Simulation summary

formula & space group & system & theory & V/N [Å3/atom] & expt. \\
\hline
monoclinic Cu₄Hg₂SiGeS₈ & No. 6 & uniaxially strained by +1% along [100] & CHGNet 0.3.0 (machine-learned potential) & 20 & - \\
monoclinic Ga₄Al₃N₅P₂ & No. 8 & - & r2SCAN & 13 & - \\
tetragonal HfCuSi₂ & No. 129 & biaxially strained by -2.4% in the (001) plane & HSE06 & 15 & - \\
monoclinic Sn₂Ge₂PAs₃ & No. 5 & - & PBEsol & 23 & - \\
CsSbCl6 & R-3 & -2.4% biaxial strain in the (0001) plane & mBEEF & 31 & - \\
LaPt3P & P4mm & - & vdW-DF2 & 21 & - \\
orthorhombic MgZnTe₂ & No. 26 & - & HSE06 & 31 & - \\
hexagonal CaAgP & No. 194 & - & LDA & 19 & CaAgP (P-62m): volume = 19.93 Å³/atom (diffraction) \\
hexagonal LaPtSn & No. 187 & biaxially strained by -2.4% in the (112̄0) plane & r2SCAN & 25 & unstrained LaPtSn (Pnma): volume = 23.63 Å³/atom (diffraction) \\
Sr2Si3Al & P-6m2 & - & MACE-MPA-0 (machine-learned potential) & 24 & - \\
cubic TiFeIrGa & No. 216 & - & r2SCAN & 13 & - \\
Cd4SSeTe2 & Amm2 & - & r2SCAN0 & 31 & - \\